Computed values

formula	space group	system	experiment	theory	remark	result
AlNi₂Pt₃	Cmmm	-	-	HISS	-	density of states within about 0.4 eV of the Fermi level 0.281 states/eV per atom; spin polarisation near the Fermi level -17.49 %; largest spin moment on one atom 0.997 μB
ordered Rb₁.₅K₀.₅ZnPb	Pm	(001) plane strained biaxially by -1.5%	-	r2SCAN meta-GGA	-	hole mass (harmonic mean over directions) 1.218 m_e; energy relative to the unstrained cell 0.759 meV/atom; mean in-plane stress, positive in tension -0.168 GPa
MnBa₃Sb₂O₆	P-3m1	-	-	r2SCAN meta-GGA	-	density of states within about 0.4 eV of the Fermi level 0.187 states/eV per atom; spin polarisation near the Fermi level 22.16 %; largest spin moment on one atom 4.383 μB
ZrTa3C4	C2/m	-1.6% uniaxial strain along [100]	-	r2SCAN meta-GGA	-	density of states within about 0.2 eV of the Fermi level 0.284 states/eV per atom; energy relative to the unstrained cell 4.406 meV/atom; uniaxial stress, positive in tension -7.566 GPa
AgYSSe	P2₁	at 2 GPa	-	HSE06 hybrid DFT	-	longest distance from Y to its first shell of neighbours 2.858 Å; change in volume -2.980 %
Ni₅Co₃Ti	Imm2	-	-	r2SCAN meta-GGA	doubtful	net magnetic moment 0.74 μB/atom
LaFeIrSi2	I-4m2	-	-	MACE-MPA-0 (machine-learned potential)	-	bulk modulus 133 GPa
SnSr₂	Pnma	-	-	MS2	-	hole mass (harmonic mean over directions) 0.296 m_e
Ir2HgGa	Fm-3m	-	-	r2SCAN meta-GGA	-	bulk modulus 218 GPa
SrPdFeAl5	Imm2	-	-	GGA-PBEsol	-	density of states within about 0.2 eV of the Fermi level 0.608 states/eV per atom; spin polarisation near the Fermi level -11.61 %; shear modulus (Hill average) 41.48 GPa; Young's modulus (Hill average) 105.1 GPa; largest spin moment on one atom 0.587 μB; Poisson's ratio (Hill average) 0.266
RhVTi	P2/c	(001) plane strained biaxially by +3%	-	r²SCAN+SOC	-	density of states within about 0.4 eV of the Fermi level 1.018 states/eV per atom
Ag₄Nb	I4/m	-	-	RPA@r²SCAN	-	formation energy 0.32 eV/atom
V₆ON₅	I4/mmm	-	-	SCAN	doubtful: it includes the strain energy of another functional's geometry	formation energy -0.97 eV/atom
Al₃Ru₄Nb	Cmmm	(100) plane strained biaxially by +0.8%	-	r2SCAN meta-GGA	-	longest distance from Nb to its first shell of neighbours 3.084 Å; strain normal to the (100) plane -0.530 %
C4H10Se	P1	-	-	r²SCAN+D3(BJ)	-	lattice constant b 5.336 Å; density 1.626 g/cm³; mean distance to the nearest neighbour 1.142 Å; shortest distance from C to its first shell of neighbours 1.090 Å; longest distance from C to its first shell of neighbours 1.095 Å
Al₃Ru₄Mo	P4/mmm	-	-	HSE06 hybrid DFT	-	bulk modulus 255 GPa
TaMn₂CoO₆	P1	-	-	GGA-PBEsol	-	shear modulus (Hill average) 47.54 GPa; Young's modulus (Hill average) 128.6 GPa; largest spin moment on one atom 3.748 μB; Poisson's ratio (Hill average) 0.353; longitudinal speed of sound in a polycrystal 5.464 km/s; transverse speed of sound in a polycrystal 2.604 km/s
MgCdC2N4	R-3m	-	-	GGA-PBEsol	-	elastic constant C13 76.41 GPa; elastic constant C33 319.0 GPa; elastic constant C44 7.41 GPa; Poisson's ratio (Hill average) 0.387
RuCs₄O₄	C2/m	-	-	MACE-MPA-0 (machine-learned potential)	-	shear modulus (Hill average) 9.49 GPa; Young's modulus (Hill average) 25.11 GPa; Poisson's ratio (Hill average) 0.323; longitudinal speed of sound in a polycrystal 2.692 km/s; transverse speed of sound in a polycrystal 1.377 km/s; elastic Debye temperature 155.7 K
Ru₁₂Mo	Im-3	(001) plane strained biaxially by +1.5%	-	GGA-PBEsol	-	density of states within about 0.4 eV of the Fermi level 1.131 states/eV per atom; energy relative to the unstrained cell 9.796 meV/atom; mean in-plane stress, positive in tension 7.739 GPa
Mn3Al5	Cmmm	+1.5% biaxial strain in the (001) plane	-	GGA-PBEsol	-	net magnetic moment 0.00 μB/atom
NbCrF₆	P4/mmm	ISPIN = 1	NbCrF6 (I4/mmm): volume 16.22 Å³/atom (293 K, diffraction)	r2SCAN meta-GGA	-	volume 15.4 Å³/atom
C₈H₇ClO₂Ru	P-1	(001) plane strained biaxially by +1%	-	r²SCAN+D3(BJ)	doubtful	hole mass (harmonic mean over directions) 8.835 m_e
Ge5Se3Te2	C2/m	at 1.5 GPa	-	B1WC	-	computed band gap 0.53 eV
Zn₂BeMgSe₄	Ama2	-	-	GGA-PBEsol	-	formation energy -0.81 eV/atom
Pd₃Co₅	R3m	-	-	r2SCAN meta-GGA	-	formation energy 0.06 eV/atom
In₂Si₂P₃Br₃	-	2D form	-	DFT-LDA	doubtful	ionization energy 5.89 eV
Cu3Co5	Pmm2	-	-	MACE-MPA-0 (machine-learned potential)	-	shear modulus (Hill average) 71.26 GPa; Young's modulus (Hill average) 187.4 GPa; Poisson's ratio (Hill average) 0.315; longitudinal speed of sound in a polycrystal 5.441 km/s; transverse speed of sound in a polycrystal 2.829 km/s; elastic Debye temperature 419.9 K
CuAg₄Br₅	R3m	-	-	GGA-PBEsol	-	mean electron effective mass 0.14 m_e
InLi₂ICl₂	I-42m	-	-	GGA-PBEsol	-	elastic constant C11 20.13 GPa; elastic constant C12 25.17 GPa; elastic constant C13 18.01 GPa; elastic constant C33 28.88 GPa; elastic constant C44 -29.60 GPa
Pd₂YSb	P6₃/mmc	-	-	HSE06 hybrid DFT	-	density of states within about 0.2 eV of the Fermi level 0.429 states/eV per atom
Zr₂BiKO₆	R3	-	-	DSH	-	onset of strong absorption (10 per μm) 6.152 eV; reflectance at 589 nm 11.89 %; refractive index at 589 nm 2.053; extinction coefficient at 589 nm 0.000; refractive index at 193 nm 2.885; extinction coefficient at 193 nm 0.535